Crystal; Space group; Case; Method; Remark; Result; experiment
KNaIn2Si2; #99; -; GGA-PBEsol; -; atomic volume 26.1 Å³ per atom; -
Y3SbBi2; P-3m1; -; r2SCAN+SOC; -; E_f -1.22 eV per atom; -
wurtzite AlAs; #186; under uniaxial strain of -3.6% in the [0001] direction, other dimensions fixed; GFN1-xTB (tight binding); -; "strain energy E_s 12.44 meV/atom; uniaxial stress σ (positive in tension) -5.242 GPa"; -
In4GeBi2S; #121; -; r²SCAN; without LO-TO splitting; highest Γ-point phonon frequency 205 cm-1; -
Pt4P3N5; R3; -; r²SCAN; -; atomic volume 11.7 Å³ per atom; -
Rb2ZrCl2Br4; #12; -; GGA-PBEsol; -; calculated minimum direct band gap 2.859 eV; -
In3AlP4; #25; -; HSE; -; calculated E_g 1.91 eV; In3AlP4 (alloy, P63mc): band gap = 2.05 eV (nanostructure, 300 K, cathodoluminescence)
AgCu2AsO4; Pmn21; -; GGA-PBEsol; -; E_f -0.66 eV per atom; -
Ga2AlP2Sb; #119; -; r²SCAN; -; E_f -0.43 eV per atom; -
SnVAsO6; #149; -; HSE; not the ground state; lowest q = 0 optical phonon frequency ν_opt (minus sign if imaginary) 187.7 cm-1; -
InAl2As3; #44; -; r²SCAN; without LO-TO splitting; highest Γ-point phonon frequency 356 cm-1; -
KAsF4; #5; biaxially strained by +0.75% in the (001) plane; GGA-PBEsol; -; atomic volume 17.5 Å³ per atom; -
MgMn6Se5Te2; #160; in the MgZn6Se5Te2 lattice; GGA-PBEsol; -; calculated E_g 0.00 eV; -
Nb3FeRh2; #123; -; PBEsol+SOC; -; magnetization M 0.08 μ_B/atom; -
Ba2Ag2Bi2Se5S; #6; -; PBEsol+D3; doubtful: it includes the strain energy of another functional's geometry; E_f -0.88 eV per atom; -
In2GaN3; #6; -; SOGGA11; -; Θ_D (elastic) 400.0 K; -
Na3BiS4; #121; -; HSE; -; "calculated minimum direct band gap 2.439 eV; Hill shear modulus 6.45 GPa; VRH Young's modulus 17.65 GPa; C11 29.03 GPa; C12 19.33 GPa; C13 20.22 GPa"; -
Ti3RuCu4; #123; -; MACE-MPA-0 (machine-learned potential); -; lowest q = 0 optical phonon frequency ν_opt (minus sign if imaginary) 86.31 cm-1; -
Cd6S5Se; #12; -; PET-OMAD-S (machine-learned potential); -; atomic volume 20.2 Å³ per atom; -
Sr2ZnO2I2; C2/m; -; HSE; -; calculated minimum direct band gap 4.548 eV; -
Sc2AlGa; #225; -; HSE; -; atomic volume 19.0 Å³ per atom; -
BaZnAlSi2; I-4m2; -; PET-MAD-S 1.6 (machine-learned potential); without LO-TO splitting; highest Γ-point phonon frequency 319 cm-1; -
Ga4TeSe5; #1; -; PET-OMat-S (machine-learned potential); -; "Hill shear modulus 18.83 GPa; VRH Young's modulus 45.70 GPa; frequency of the highest optical mode at Γ in the computed cell 261.0 cm-1; ΔH_mix relative to Ga2Se3 (Cc) and Ga2Te3 (Cc) 11.21 meV/atom; Hill-averaged Poisson ratio 0.214; polycrystalline longitudinal sound velocity 3.253 km/s"; -
Ni2CuAl; #123; -; HSE; -; "C13 158.3 GPa; C33 212.4 GPa; C44 134.0 GPa; Hill-averaged Poisson ratio 0.304; polycrystalline longitudinal sound velocity 6.052 km/s; polycrystalline shear wave velocity 3.214 km/s"; -